Computed values

* delta-molybdenum mononitride (space group No. 186), Sb_{Mo} (site 2 of 2), sublattice concentration 1/16: PET-OMat-S (machine-learned potential) substitution energy 5.26 eV
* 1T-SnSSe, 2D slab, 1-layer: SevenNet-0+D3(BJ) (machine-learned potential) cleavage energy 0.32 J/m2
* CoNbTe₂ (space group No. 14): PBE+D3(BJ) mean spacing of the layers 7.090 Å
* HfGe2 (space group Cmcm), (001) surface, 9.4 Å film: DFT-PBEsol mean distance to the nearest neighbour 2.639 Å, distance between the film's outermost nuclei 7.771 Å, shortest distance between two atoms 2.528 Å
* Mo7W (space group Im-3m): TPSS density of states within about 0.4 eV of the Fermi level 0.626 states/eV per atom
* GaAs (space group I-4m2), neutral As vacancy, under -3% of biaxial strain in the (001) plane, 32-atom cell, As-rich: MACE-MPA-0 (machine-learned potential) defect formation energy 1.88 eV
* Cu₃InO₂(0001) surface (space group No. 166), 9.7 Å thick: DFT-PBEsol surface energy 0.17 J/m2
* Mo3Se2S4 (space group P1), sheet, 1 layer: SevenNet-l3i5+D3(BJ) (machine-learned potential) energy of formation -0.80 eV/atom
* InGaN2 (space group R-3m), (010) surface, 4.8 Å film: DFT-PBE work function 4.69 eV
* hexagonal gallium phosphide: DFT-PBEsol calculated band gap 1.20 eV; vs measured: GaP (P63mc): band gap 2.19 eV (nanostructure, film, 10 K, photoluminescence excitation)
* MoW₂S₆ (space group No. 8), 2D slab, 1-layer: DFT (LDA) electron affinity 4.19 eV
* BiPdHf (space group No. 107), neutral Bi_{Pd}, 27-atom supercell, referenced to the pure elements: DFT-PBE defect formation energy 2.14 eV
* Al2PAs (space group P3m1), neutral P-on-Al antisite (next to 3 As and 1 P), 36-atom cell: HSEsol calculated widest gap near the Fermi level 0.763 eV, calculated gap between filled and empty levels 0.763 eV
* low cristobalite (silica), (001)-oriented surface, 8.8 Å thick: DFT-PBE mean distance to the nearest neighbour 1.596 Å, distance between the film's outermost nuclei 8.119 Å, shortest distance between two atoms 1.527 Å
* TaCu₃Se₃S (space group No. 160): DFT-PBE calculated band gap 1.63 eV
* chlorargyrite (silver chloride), (001)-oriented surface, 8.4 Å thick: PBE0@PBE calculated smallest direct gap 4.844 eV; vs measured: bulk AgCl (Fm-3m): smallest direct gap 5.15 eV